DFT results

Within HSE06, orthorhombic CaNbBi2O8 (space group Cmmm, no. 65) is found to have a calculated Eg of 0.0 eV.
A (110)-oriented surface of cubic CoGaGe (space group F-43m, no. 216) (t_film = 7.9 Å) was studied in HSE06 (remark: doubtful: it includes the strain energy of another functional's geometry), where its E_surf equals 1.4 J/m^2.
Within r2SCAN, F substituting for O (site 2 of 2) in In2CrAlO6 (space group R3) (16.7% F) is found to have a cell spin magnetic moment of 3.985 μ_B and a maximum local spin moment of 3.196 μ_B.
Within SOGGA11, triclinic Pb4O7Br (space group P1, no. 1) (dopant pair: middle) (remark: doubtful: it includes the strain energy of another functional's geometry) is found to have a pair interaction energy E_int (negative values indicate attraction) of -0.057 eV.
Within r²SCAN+rVV10, the (010) surface of CrRh5 (space group Cmmm) (22.4 Å film) is found to have an electronic density of states near the Fermi level (within about 0.2 eV) of 1.054 states/eV per atom, a degree of spin polarisation around EF of 25.53 % and a maximum local spin moment of 2.685 μ_B.
Within N12, a Br atom occupying an I lattice site (site 1 of 2) in rhombohedral NaIn2BiI6 (space group R3, no. 146) (4.17% Br substitution) is found to have a calculated widest gap in the density of states around EF of 1.966 eV and a calculated E_gap (HOMO-LUMO) of 1.966 eV.
A neutral Ru-on-Si antisite (site 1 of 2) in tetragonal RuCoNi2Si8 (space group I4/mmm, no. 139) (24-atom simulation cell) was studied in r2SCAN, where its mean radial displacement of the defect's first coordination shell (positive outward) equals 0.008 angstrom and its largest host-atom relaxation distance equals 0.093 angstrom.
A Pt atom occupying a Nb lattice site in AlB2-type NbB2 (on 1 of 8 sublattice sites) was studied in PET-MAD-S 1.6 (machine-learned potential) (remark: doubtful), where its substitution energy E_sub equals 3.8 eV.
Within r2SCAN, monoclinic LiCoPO4 (space group C2/c, no. 15) is found to have a maximum local spin moment of 2.653 μ_B. In the lab, LiCoPO4 (olivine, Pnma) shows an ordered moment of 3.35 μB (for Co).
The (110) surface of Hf4C3N (space group P4/mmm) (4.6 Å film) was studied in r2SCAN, where its electronic density of states near the Fermi level (within about 0.2 eV) equals 0.241 states/eV per atom.
Within r2SCAN, a neutral Al-on-As antisite (next to 1 Al and 3 Ga) in GaAlNAs (space group Cm) (36-atom cell, from the pure elements) is found to have an E_form of 2.1 eV.
A Sb atom occupying a Pt lattice site in tetragonal Pt2AgSe4 (space group I41/amd, no. 141) (on 1 of 8 sublattice sites) was studied in PBEsol, where its electronic density of states near the Fermi level (within about 0.4 eV) equals 0.466 states/eV per atom.
Within MACE-MPA-0 (machine-learned potential), tetragonal Ca4Cu8SiGeAs6 (space group I-42m, no. 121) is found to have a transverse acoustic velocity vT in polycrystalline form of 2.116 km s⁻¹ and a Debye temperature from elastic constants of 271.4 K.
monoclinic TaW3S5Se3 (space group Pm, no. 6) was studied in r²SCAN+D3(BJ), where its length of lattice vector a equals 5.641 angstrom, its cell length b equals 3.257 angstrom and its c lattice constant equals 12.60 angstrom.
A neutral Np vacancy in NpSbTe (space group P4/nmm) (24-atom cell) was studied in HISS (remark: doubtful), where its cell spin magnetic moment equals 26.08 μ_B.
Within LDA, orthorhombic MgZnLa2Sn2 (space group Immm, no. 71) is found to have an electronic density of states near the Fermi level (within about 0.4 eV) of 0.545 states/eV per atom and a ΔH_mix relative to MgLaSn (I4/mmm) and ZnLaSn (I4/mmm) of -0.668 meV atom⁻¹.
Within r2SCAN, the (11-20) surface of CoAg (space group P3m1) (4.0 Å film) is found to have an E_vac − EF of 4.2 eV.
Within PBEsol, an As atom occupying a Si lattice site (site 4 of 5) in tetragonal W4GeSi7 (space group P4mm, no. 99) (on 1 of 28 sublattice sites) is found to have an electronic density of states near the Fermi level (within about 0.4 eV) of 0.163 states/eV per atom.
Within rev-vdW-DF2, a neutral Pb-site vacancy in trigonal La2PbI2 (space group P-3m1, no. 164) (pure-element reservoirs, 35-atom supercell) (remark: doubtful: it includes the strain energy of another functional's geometry) is found to have an E_form of 2.3 eV.
Neutral interstitial W in rhombohedral W4C3 (space group R-3m, no. 166) (28-atom simulation cell) was studied in r2SCAN, where its electronic density of states near the Fermi level (within about 0.4 eV) equals 0.423 states/eV per atom.
A Ti atom occupying a Bi lattice site in trigonal SrBi2O6 (space group P-31m, no. 162) (on 1 of 6 sublattice sites) was studied in PBEsol, where its cell spin magnetic moment equals 1 μ_B and its maximum local spin moment equals 0.143 μ_B.
Within PBEsol, a (110)-oriented surface of tetragonal Y2CuGa (space group P4/mmm, no. 123) (t_film = 12.1 Å) is found to have an E_vac − EF of 3.5 eV.
Within PBEsol, orthorhombic Na4C4P3N (space group Fmm2, no. 42) is found to have an electron effective mass of 1.08 m_e.
Within PBEsol, NbW3Co4Ge4 (space group Pm) is found to have an electronic density of states near the Fermi level (within about 0.4 eV) of 0.709 states/eV per atom.
A (110)-oriented surface of post-perovskite MgGeO3 (space group Cmcm, no. 63) (t_film = 8.1 Å) was studied in LDA (remark: doubtful: it includes the strain energy of another functional's geometry), where its E_surf equals 1.8 J/m^2.
A (010)-oriented surface of monoclinic CdSnO3 (space group P21/m, no. 11) (t_film = 6.5 Å) was studied in HSEsol (remark: doubtful: it includes the strain energy of another functional's geometry), where its E_surf equals 1.2 J/m^2.
A (11-20)-oriented surface of trigonal CoNi4Cu3 (space group P3m1, no. 156) (t_film = 3.7 Å) was studied in SOGGA, where its calculated Eg equals 0.0 eV.
Within r2SCAN, a (001)-oriented surface of orthorhombic Pd8AuSn2 (space group Immm, no. 71) (t_film = 6.0 Å) is found to have an E_vac − EF of 4.9 eV.
A neutral Hf-on-Co antisite in tetragonal Hf5Co2Au (space group I4/mcm, no. 140) (pure-element reservoirs, 32-atom supercell) was studied in SevenNet-l3i5 (machine-learned potential), where its E_form equals 2.2 eV.
Within r²SCAN+rVV10, a (110)-oriented surface of tetragonal Nb2IrPd (space group P4/mmm, no. 123) (t_film = 6.0 Å) is found to have an electronic density of states near the Fermi level (within about 0.2 eV) of 0.779 states/eV per atom.
A neutral Pt-on-Se antisite (site 5 of 6) in HfZrPtSe6 (space group P3m1) (36-atom cell) was studied in r²SCANh+SOC, where its calculated widest gap in the density of states around EF equals 1.075 eV and its calculated E_gap (HOMO-LUMO) equals 1.075 eV.
A thin film exposing the (001) face of HfGe (~10 Å thick) was studied in PBEsol, where its E_vac − EF equals 3.7 eV.